Calculated properties

Calculations on interstitial C (C$_{i}$) in cubic Ti$_4$C$_3$N (space group Pm$\bar{3}$m, No. 221) with r2SCAN meta-GGA (remark: sensitive to the k-mesh) yield a single-atom carbon binding energy in the host of -3.99 eV. With PET-MAD, on structures that it relaxed and DFT didn't, we obtain for the (20$\bar{1}$) surface plane of monoclinic V$_5$Te$_4$ (vanadium telluride) (space group C2/m, No. 12) (remark: on (20−1), next to V) a dissociative adsorption barrier of gas-phase H$_2$ (MLIP, on MLIP-relaxed structures) of 1.347 eV, a MLIP activation barrier E$_a$ for dissociation of adsorbed H$_2$ at MLIP-optimized geometries of 1.52 eV, a transition-state energy for H$_2$ dissociation (MLIP energies and geometries) of 1.35 eV and a co-adsorption energy of neighbouring H$_2$ fragments from a machine-learning interatomic potential at its own optimised geometries of 1.02 eV. Calculations on cubic Mn$_3$SnC (manganese tin carbide) (space group Pm$\bar{3}$m, No. 221) with r2SCAN meta-GGA yield a volume of 13.7 Å^3/atom. With r2SCAN meta-GGA, we obtain for cubic Sc-Ag-In compound Sc$_2$AgIn (space group Fm$\bar{3}$m, No. 225) a mean formation energy of a set of vacancies of 1.38 eV. Calculations on a neutral vacancy on the Te sublattice (VTe) in tetragonal Ag$_2$InGaTe$_4$ (silver indium gallium telluride) (space group I$\bar{4}$, No. 82) (Te-rich regime) with r²SCAN+rVV10 yield a formation energy of 2.25 eV. With r2SCAN meta-GGA, we obtain for hexagonal KNb$_3$S$_6$ (potassium niobium sulfide) (space group P$\bar{6}$m2, No. 187) a formation energy from the elements of -1.29 eV atom⁻¹. With r²SCAN+rVV10, we obtain for tetragonal Ra-Au-Bi compound RaAu$_2$Bi$_4$ (space group P4$_2$/mnm, No. 136) a modulus of rigidity of 15 GPa and an E of 40 GPa. With the study of a defect (r²SCAN, against HSE06's band edges), we obtain for a Si interstitial (Si$_{i}$) in wurtzite beryllia (space group P6$_3$mc, No. 186) a defect formation energy at mid-gap under the most favorable growth conditions of 11.86 eV and a formation energy of the interstitial with the Fermi level at midgap, referenced to the pure element of 11.86 eV. With r²SCAN+rVV10, we obtain for 2H-tungsten diselenide a crystal density of 9.15 g/cc, an energy relative to competing phases of -614 meV/atom and a crystal binding energy relative to isolated atoms of 5.21 eV atom⁻¹. Measurements on it find a density of 9.35 g/cm³ (2H) and a cohesive energy of 5.13 eV per atom (heats of formation). Calculations on Rh2NbGa (space group I4/mmm) with r2SCAN meta-GGA yield a B$_0$ of 231 GPa. Calculations on trigonal Na$_4$Ti$_5$O$_{12}$ with r2SCAN meta-GGA yield a volume of 11.1 Å^3/atom. In the lab, Na4Ti5O12 (P3) shows a volume of 11.15 Å³/atom (295 K, diffraction). With r²SCAN+rVV10, we obtain for the (111) surface plane of monoclinic RbAg$_2$CuTe$_2$ (rubidium silver copper telluride) (space group C2/m, No. 12) a surface energy per unit area of 0.37 J m⁻². Calculations on cubic Mg$_7$Sc$_{16}$SbO$_{32}$ (100) (space group P$\bar{4}$3m, No. 215) with r2SCAN meta-GGA yield a surface energy per unit area of 0.88 J m⁻². With r²SCAN+rVV10, we obtain for monoclinic Si$_2$(CN$_2$)N$_2$ (space group C2, No. 5) (NM calculation) a crystal density of 2.32 g/cc and a crystal binding energy relative to isolated atoms of 6.03 eV atom⁻¹. With r2SCAN meta-GGA, we obtain for MgTaN2 (space group I41/amd) a crystal density of 9.53 g/cc, an energy relative to competing phases of 72 meV/atom, a crystal binding energy relative to isolated atoms of 6.10 eV atom⁻¹ and a density of states at the Fermi energy of 0.20 per eV per atom. With r²SCAN+rVV10, we obtain for monoclinic BiHgO$_2$Cl (space group P2$_1$/m, No. 11) a formation energy from the elements of -1.04 eV atom⁻¹.